- In2MgGeO6 [P-6m2], at 6 GPa: LAK calculated energy band gap 0.73 eV
- NbCu3Te2S2 [Cmm2]: revPBE calculated energy band gap 1.06 eV
- GeSi7 [P-43m], -3.6% biaxial strain in the (001) plane: LDA (VWN) (remark: doubtful: the gap is so narrow that the bands may be crossed or inverted) calculated energy band gap 0.02 eV
- cubic BaTiO3 [Pm-3m], at 2 GPa: GW (G0W0@PBE) calculated energy band gap 2.96 eV; vs experiment: BaTiO3 (Pm-3m) at ambient pressure: band gap = 3.41 eV (thermal gap from high-temperature equilibrium conductivity (above 600 C), conductivity minimum vs PO2)
- Ti2N2O [Cmc21], -4.5% uniaxial strain along [100], other dimensions held: GW (G0W0@PBE) calculated energy band gap 3.54 eV
- AlPO4 tridymite [P63mc], +1.2% biaxial strain in the (0001) plane: HSE06@PBE calculated energy band gap 7.03 eV; vs experiment: unstrained AlPO4 (phase not stated): optical gap = 8.1 eV
- WMgSr2O6 [I4/m], -3% biaxial strain in the (001) plane, other dimensions held: PBE0 calculated energy band gap 5.28 eV; vs experiment: unstrained WMgSr2O6 (I4/m): optical gap = 3.6 eV (at room temperature, from the onset of optical absorption)
- Zn4Mn3Fe [P4/mmm], +3% biaxial strain in the (001) plane, other dimensions held: PBE+rVV10L calculated energy band gap 0.00 eV